First-principles data

When K<sub>2</sub>TbScTe<sub>4</sub> (space group P2/m, no. 10) is calculated with r²SCAN+rVV10, the hole mass (along a) is 0.33 m_e, the hole mass (along b) is 0.34 m_e and the hole mass (normal to the ab plane) is 2.4 m_e.

We ran DFT-r2SCAN on CsK<sub>2</sub>BO<sub>3</sub> (space group Pmmn, no. 59) and found that its mean Bader basin volume (Cs) is 35.1 Å³, its mean Bader basin volume (K) is 18.6 Å³, its mean Bader basin volume (B) is 1.7 Å³ and its mean Bader basin volume (O) is 18.0 Å³.

In experiments on C6H4ClN3 (Fdd2), the volume is 11.94 Å³/atom (293 K, diffraction). We ran r²SCAN+rVV10 on C<sub>6</sub>H<sub>4</sub>ClN<sub>3</sub> (space group Fdd2, no. 43) and found that its volume is 11 Å³/atom.

When Ra<sub>2</sub>NpS<sub>4</sub> (space group Pbam, no. 55) is calculated with r²SCAN+rVV10, the electron mass (along c) is 4.4 m_e, the electron mass (along b) is 18 m_e and the electron mass (along a) is 27 m_e.